At the PET-OMat-S (machine-learned potential) level, rhombohedral HfZr₄N₅ (R3̄m) (remark: without LO-TO splitting) shows a top zone-centre optical mode of 511 cm^-1.
According to PBE+D3(BJ), rhombohedral Sb (R-3m) (at 3 GPa) (remark: without LO-TO splitting) has a top zone-centre optical mode of 131 cm^-1. Experimentally, Sb (A7 (Sb-I), R-3m) at ambient pressure has a highest zone-centre phonon of 149.8 cm⁻¹ (300 K, Raman spectroscopy).
At the PET-OMat-S (machine-learned potential) level, galena (PbS) (Fm-3m) (remark: without LO-TO splitting) shows a top zone-centre optical mode of 42 cm^-1. Experiment gives it a highest zone-centre phonon of 65.04 cm⁻¹ (300 K, zone-centre TO phonon).
At the PET-OMAD-S+D3(BJ) (machine-learned potential) level, monoclinic Sn₄S₅Se₃ (Cm) (remark: without LO-TO splitting) shows a top zone-centre optical mode of 331 cm^-1.
According to PET-OMat-S (machine-learned potential), tetragonal HfZrO₄ (P4̄m2) (-0.75% (001) biaxial strain) (remark: without LO-TO splitting) has a top zone-centre optical mode of 655 cm^-1.
At the DFT (LDA) level, K4CdP2 (R-3m) (+3% uniaxial strain along [0001]) (remark: without LO-TO splitting) shows a top zone-centre optical mode of 339 cm^-1. Experimentally, unstrained K4CdP2 (R-3m) has a highest zone-centre phonon of 355 cm⁻¹ (powder, far-infrared absorption).
According to DFT-PBE, layered LiCoO₂ ((0001) in-plane biaxial strain of +3%, no out-of-plane cell relaxation) (remark: without LO-TO splitting) has a top zone-centre optical mode of 538 cm^-1. Experiment gives unstrained LiCoO2 (rhombohedral layered, R-3m) a highest zone-centre phonon of 595 cm⁻¹ (Raman spectroscopy).
According to DFT-r2SCAN, orthorhombic SnGeO₄ (Cmmm) (uniaxially strained by +1.2% along [010]) (remark: without LO-TO splitting) has a top zone-centre optical mode of 795 cm^-1.